Computed values

## cubic RuPb2TaO6 in No. 225
PET-OMat-S (machine-learned potential) results
mean atomic volume: 13.1 Å3/atom

## rhombohedral lead zirconate titanate 50/50 (Pb2ZrTiO6) in No. 160
DFT (PBEsol) results
mean atomic volume: 13.3 Å3/atom

## rhombohedral KNbS3 in No. 160, +1.5% strain applied along the [0001] axis
HSE06@PBE results
calculated direct gap Eg,dir: 2.496 eV

## tetragonal K3TiF7 in No. 127
DFT (r2SCAN) results
remark: doubtful
harmonic mean of the directional hole effective masses: 8.040 mₑ

## tetragonal Al5Sb3As2 in No. 119
DFT (PBEsol) results
harmonic mean of the directional hole effective masses: 0.184 mₑ

## trigonal GeSi3C3Sn in No. 156
PET-OMat-S (machine-learned potential) results
single-crystal elastic constant C44: 50.86 GPa
Poisson's ratio (Voigt–Reuss–Hill average): 0.277
HV (empirical estimate): 10.14 GPa
longitudinal acoustic velocity (polycrystalline average): 6.914 km/s
isotropic aggregate VS: 3.841 km/s
Debye temperature from elastic constants: 525.8 K

## Sb4Se5S, two-dimensional crystal, in-plane uniaxial ε = +1.6%, ⊥ shortest lattice translation
PBE0@PBE results
calculated direct gap Eg,dir: 2.290 eV

## YScGaN3 in P3m1
DFT-LDA results
effective mass of electrons: 0.34 mₑ

## 2H β-gallium(II) selenide, shear strain of +3.38% between the [1-100] and [0001] directions
DFT-LDA results
effective mass of electrons: 0.10 mₑ
measured: unstrained GaSe (hexagonal, P63/mmc): electron mass = 0.5 m_e (in the basal plane)

## Mn2FeCo9 in P4/mmm
MEAM (force field) results
B0: 197 GPa

## monoclinic MgCd3S2Se2 in No. 8, -3% biaxial (001) strain at constant perpendicular cell length
PW91 results
effective mass of electrons: 0.14 mₑ

## monoclinic TiPtS4 in No. 12
hybrid DFT (HSE06) results
calculated electronic band gap: 1.12 eV

## orthorhombic HfZrSi2O8 in No. 35
DFT (PBE) results
effective mass of electrons: 1.99 mₑ

## monoclinic YSc5GaN7 in No. 8
DFT-LDA results
remark: doubtful: it includes the strain energy of another functional's geometry
heat of formation: -2.02 eV per atom

## tetragonal Hf2RuNi in No. 123, -1% (001) biaxial strain
DFT (r2SCAN) results
remark: doubtful: the k-mesh, or the interpolation on it, may be too coarse
DOS within ~0.2 eV of EF: 0.655 states/eV per atom

## monoclinic Cu2CdSnO4 in No. 12, +0.75% (001) biaxial strain
PBE+U+D3(BJ) results
mean atomic volume: 14.5 Å3/atom

## InSbSeTe2, sheet, +3% biaxial strain in its plane
DFT (PBE) results
remark: doubtful
electron affinity χ: 5.10 eV

## monoclinic chromium difluoride (CrF2) in No. 14, -1.2% (100) biaxial strain
r2SCAN+rVV10 results
mean atomic volume: 12.7 Å3/atom
measured: unstrained CrF2 (P21/c): volume = 12.96 Å³/atom (diffraction)

## cubic LuDyFe4 in No. 216, +2.4% (001) biaxial strain
DFT (PBEsol) results
DOS within ~0.2 eV of EF: 2.086 states/eV per atom
near-EF spin polarization: 55.19 %
max. atomic spin moment ms: 5.015 Bohr magnetons
energy difference ΔE with respect to the unstrained lattice: 8.364 meV/atom
⟨σ∥⟩ (tension positive): 3.713 GPa

## tetragonal Li2CaTa2O7 in No. 139
SevenNet-0 (machine-learned potential) results
heat of formation: -2.82 eV per atom

## cubic titanium monocarbide
DFT (PBE) results
DOS within ~0.2 eV of EF: 0.151 states/eV per atom
average band velocity magnitude at EF: 5.673 10⁵ m/s

## hexagonal Ta2RuN3 in No. 189
DFT (PBEsol) results
DOS within ~0.2 eV of EF: 0.421 states/eV per atom

## hexagonal ScVSe2Te2 in No. 187, +2% biaxial (0001) strain at constant perpendicular cell length
DFT-LDA results
DOS within ~0.2 eV of EF: 0.590 states/eV per atom
near-EF spin polarization: -24.89 %
max. atomic spin moment ms: 1.050 Bohr magnetons

## monoclinic WReS4 in No. 11
rev-vdW-DF2 results
lattice parameter along the a axis: 5.695 Å
lattice parameter b: 3.174 Å
c lattice constant: 12.24 Å
ρ: 7.532 g/cc
mean nearest-neighbour (NN) spacing: 2.397 Å
conventional unit-cell parameter β: 96.84 °

## β-HgS in F-43m
DFT (PBEsol) results
polycrystalline shear modulus in the Voigt-Reuss-Hill approximation: 15.87 GPa
E_VRH: 43.77 GPa
single-crystal elastic constant C11: 71.09 GPa
single-crystal elastic constant C12: 54.68 GPa
single-crystal elastic constant C44: 24.64 GPa
Poisson's ratio (Voigt–Reuss–Hill average): 0.379
measured: C11 = 81.3 GPa (cubic), C12 = 62.2 GPa (β, 300 K), C44 = 26.4 GPa (cubic)

## Zn3Sb2 in Pn-3m, at 1.5 GPa
DFT (PBEsol) results
remark: doubtful
DOS within ~0.2 eV of EF: 0.268 states/eV per atom

## trigonal Ga3P2As in No. 156, under uniaxial strain of +2.25% in the [0001] direction, other dimensions fixed
DFT-LDA results
remark: without LO-TO splitting
maximum zone-center phonon frequency (no LO-TO splitting): 358 cm-1

## orthorhombic CsKCa2P2 in No. 47
PW91 results
DOS within ~0.2 eV of EF: 0.310 states/eV per atom

## BC8 carbon
PET-OMAD-S (machine-learned potential) results
wavenumber of the lowest-lying optical phonon at the Brillouin zone centre (negative if imaginary): 812.7 cm-1

## rhombohedral RuCo3Si8 in No. 166, +1.2% strain applied along the [1-100] axis
DFT (PBE) results
DOS within ~0.4 eV of EF: 0.371 states/eV per atom
energy difference ΔE with respect to the unstrained lattice: 0.777 meV/atom
uniaxial tensile stress (negative in compression): 1.564 GPa

## monoclinic GeSi2O6 in No. 5, +1.2% strain applied along the [001] axis
MACE-MPA-0 (machine-learned potential) results
energy difference ΔE with respect to the unstrained lattice: 0.566 meV/atom
uniaxial tensile stress (negative in compression): 1.112 GPa

## tetragonal CdAlTlTe4 in No. 82
SevenNet-l3i5 (machine-learned potential) results
mean atomic volume: 35.7 Å3/atom